| Crystal | Symmetry | Case | Method | Remark | Result | experimental value |
|---|---|---|---|---|---|---|
| Hf2PtSe3STe2 | Cm | (001) in-plane biaxial strain of +2% | rVV10 | without LO-TO splitting | maximum zone-center phonon frequency (no LO-TO splitting) 333 cm⁻¹ | - |
| AgNi | Pm-3m | - | PET-OMat-S (machine-learned potential) | - | formation energy 0.30 eV atom⁻¹ | - |
| In2BAs2Sb | Imm2 | - | PET-OMat-S+D3(BJ) (machine-learned potential) | - | elastic-constant Debye temperature T_D 271.8 K | - |
| Cs2OsO2F4 | C2/m | - | r²SCAN | - | lowest ω_opt(Γ) (< 0 if imaginary) 57.00 cm⁻¹; ⟨ε_∞⟩ 2.613; isotropically averaged refractive index n(λ → ∞) 1.617 | - |
| TiTaGaC | P-3m1 | biaxially strained by +3% in the (0001) plane, cell otherwise fixed | r²SCAN | without LO-TO splitting | maximum zone-center phonon frequency (no LO-TO splitting) 637 cm⁻¹ | - |
| TiIn3 | I4/mmm | - | PBEsol | - | product of resistivity and electron mean free path, averaged over directions 17.40 10⁻¹⁶ Ω m²; in-plane ρλ product 16.91 10⁻¹⁶ Ω m²; ρ × λ parallel to the c axis 18.48 10⁻¹⁶ Ω m²; Poisson's ratio (Hill) 0.263; longitudinal sound speed in the polycrystalline material 4.314 km/s; aggregate shear-wave velocity V_S 2.446 km/s | - |
| 3R-WS2 | R3m | +2.4% shear strain between [11-20] and [1-100] | r²SCAN+D3(BJ) | - | E(ε) − E(0) 3.197 meV/atom; shearing stress (τ) 2.375 GPa | - |
| MgZnSSe | P63mc | under an applied pressure of 1 GPa | DD-r²SCANH | - | calculated min. direct gap 3.752 eV | - |
| HfZrO4 (HZO) | Pmn21 | - | MACE-MPA-0 (machine-learned potential) | - | formation energy -3.52 eV atom⁻¹ | - |
| PbFCl-type lanthanum fluoride selenide | P4/nmm | - | SOGGA | - | lowest ω_opt(Γ) (< 0 if imaginary) 81.69 cm⁻¹ | - |
| AgTaCl6 | R-3 | under an applied pressure of 1 GPa | LAK | - | calculated min. direct gap 2.370 eV | - |
| Zr2TaSi6 | C222 | - | HSE06 | - | electronic DOS in a window of about ±0.2 eV centered on the Fermi energy 0.222 states/eV per atom | - |
| Y2CuAgSn | Amm2 | - | WC | - | electronic DOS in a window of about ±0.2 eV centered on the Fermi energy 0.726 states/eV per atom | - |
| FeIr3 | P2/m | - | r²SCAN | - | magnetic moment per atom 0.00 μB per atom | - |
| In2CuGa3O6 | C2/m | (001) in-plane biaxial strain of -3% | r²SCAN | - | a-axis lattice constant 4.996 Å; cell length b 8.628 Å; unit-cell parameter c 6.634 Å; density ρ 7.176 g/cm^3; mean nearest-neighbour distance 1.999 Å; minimum first-shell distance around O 1.925 Å | - |
| SrTe (strontium telluride) | P63/mmc | under an applied pressure of 4.5 GPa | DD-r²SCANH | - | calculated band gap 2.91 eV | SrTe (Fm-3m) at ambient pressure: smallest direct gap 3.6 eV (optical spectroscopy) |
| YAgSSe | Cmm2 | - | r²SCAN | without LO-TO splitting | maximum zone-center phonon frequency (no LO-TO splitting) 296 cm⁻¹ | - |
| Ga2GeTe | I-42d | - | r²SCAN | - | formation energy -0.24 eV atom⁻¹ | - |
| CdCu2O3 | Pmmn | - | HSE06 | - | formation energy -0.60 eV atom⁻¹ | - |
| Rb3ScBr6 | R-3 | - | SevenNet-0 (machine-learned potential) | - | stiffness matrix element C44 5.45 GPa; Poisson's ratio (Hill) 0.345; longitudinal sound speed in the polycrystalline material 2.521 km/s; aggregate shear-wave velocity V_S 1.228 km/s; elastic-constant Debye temperature T_D 120.3 K | - |
| MgNi | R-3m | - | vdW-DF-C09 | - | electronic DOS in a window of about ±0.2 eV centered on the Fermi energy 0.754 states/eV per atom | - |
| Zr3VP4 | P3m1 | - | r²SCAN | - | average volume per atom 17.4 Å3/atom | - |
| LaLuCo2Si2 | Imma | -2.4% uniaxial strain along [100] | r²SCAN | - | lowest ω_opt(Γ) (< 0 if imaginary) 90.86 cm⁻¹ | - |
| CaMg2Se3 | Immm | - | optB86b-vdW | - | formation energy -1.56 eV atom⁻¹ | - |